DFT results

hcp yttrium(11-20) surface, 5.4 Å film; GGA-PBEsol; work function φ: 2.94 eV [observed: Y (hcp, P63/mmc): work function 3.1 eV (polycrystal)]
HfTaNbC3 (P3m1), neutral C interstitial, 24-atom cell, from the pure elements; MACE-MPA-0 (machine-learned potential); defect formation enthalpy ΔH_f: 4.67 eV
Al3PAs2 (I-4m2), N substituting for P, 1 in 5; r²SCAN; calculated largest energy gap near the Fermi level: 1.722 eV; calculated E_gap (HOMO-LUMO): 1.722 eV
potassium hexachlorotungstate(IV) (Fm-3m, cubic); GGA-PBE; volume: 27.3 Å3/atom
lautite (CuAsS) (Pnma), (010) surface, 3.8 Å film; r²SCAN (remark: doubtful: it includes the strain energy of another functional's geometry); surface energy γ: 0.41 J/m2
GaAlN2 (P3m1), Zn substituting for Ga, 1 in 9; GGA-PBEsol (remark: doubtful: the moment doesn't fit the electron count, so bands are partly filled on this k-mesh); net spin magnetization integrated over the cell: 0.793 μB; maximum local spin moment: 0.058 μB
graphite (C) (P63/mmc); rVV10; volume: 8.9 Å3/atom [observed: volume 8.82 Å³/atom (diffraction)]
stishovite (SiO2) (P42/mnm), neutral O interstitial, 24-atom cell, O-rich; GGA-PBE; defect formation enthalpy ΔH_f: 5.54 eV